{"compound": "cubic perovskite potassium vanadium trifluoride", "method": "PBE", "remark": "not the ground state", "volume [Å³ per atom]": 14.6, "experimental value": "volume = 14.10 Å³/atom (diffraction)"}
{"compound": "ordered Ta0.5Nb0.5Ru", "space_group": "#123", "method": "PBEsol", "volume [Å³ per atom]": 15.6}
{"compound": "diamond cubic tin", "system": "+3% biaxial strain in the (001) plane", "method": "PBEsol", "volume [Å³ per atom]": 35.8, "experimental value": "unstrained Sn (Fd-3m): volume = 34.19 Å³/atom (diffraction)"}
{"compound": "CdS", "space_group": "P63/mmc", "method": "PBE+D3(BJ)", "volume [Å³ per atom]": 20.2, "experimental value": "CdS (F-43m): volume = 24.81 Å³/atom (diffraction)"}
{"compound": "cubic aluminum nitride", "space_group": "#216", "method": "SCAN", "volume [Å³ per atom]": 10.4, "experimental value": "AlN (P63mc): volume = 10.43 Å³/atom (diffraction)"}
{"compound": "tetragonal palladium oxide", "system": "at 15 GPa", "method": "PBE", "volume [Å³ per atom]": 12.0, "experimental value": "PdO (P42/mmc) at ambient pressure: volume = 12.23 Å³/atom (diffraction)"}
{"compound": "hcp hafnium", "system": "at 3 GPa", "method": "PBE", "volume [Å³ per atom]": 22.0, "experimental value": "Hf (P63/mmc) at ambient pressure: volume = 22.38 Å³/atom (diffraction)"}
{"compound": "sodium lanthanum sulfide", "space_group": "#166", "method": "PBEsol", "volume [Å³ per atom]": 24.8}
{"compound": "sodium hexafluorophosphate", "space_group": "#225", "system": "+3% biaxial strain in the (001) plane", "method": "PBEsol", "volume [Å³ per atom]": 15.9, "experimental value": "unstrained NaPF6 (Fm-3m): volume = 13.79 Å³/atom (diffraction)"}
{"compound": "B1 zirconium nitride", "method": "PBE", "volume [Å³ per atom]": 12.2, "experimental value": "volume = 11.99 Å³/atom (diffraction)"}
{"compound": "rock-salt YS", "space_group": "Fm-3m", "method": "BLYP", "volume [Å³ per atom]": 22.2, "experimental value": "volume = 20.65 Å³/atom (diffraction)"}
{"compound": "fcc iridium", "space_group": "#225", "system": "+3% biaxial strain in the (001) plane", "method": "LDA", "volume [Å³ per atom]": 14.5, "experimental value": "unstrained Ir (Fm-3m): volume = 14.15 Å³/atom (diffraction)"}